r2SCAN+U gives Cr2 In1 Mn1 O6 [P1] an atomic volume of 10.5 A^3/atom.
r2SCAN+rVV10 predicts that C10H14O5 [P-1] has an atomic volume of 8.5 A^3/atom.
r2SCAN meta-GGA gives Al4 Pd3 Y2 Zn1 [P-4m2] an atomic volume of 18.4 A^3/atom.
r2SCAN meta-GGA gives Mo4Fe3 [P6/mmm] an atomic volume of 13.8 A^3/atom.
r2SCAN meta-GGA gives Ga1 Ru1 [C2/m] an atomic volume of 13.8 A^3/atom. Measurements on Ga1 Ru1 (Pm-3m) find a volume of 13.64 Å³/atom (diffraction).
r2SCAN+rVV10 gives Ac2 Pr1 Rb3 S6 [C2/m] an atomic volume of 31.5 A^3/atom.
r2SCAN meta-GGA predicts that As1 B1 Ta4 [P4/mcc] has an atomic volume of 15.1 A^3/atom.
r2SCAN meta-GGA predicts that Co3 Fe1 [Pnma] has an atomic volume of 11.1 A^3/atom.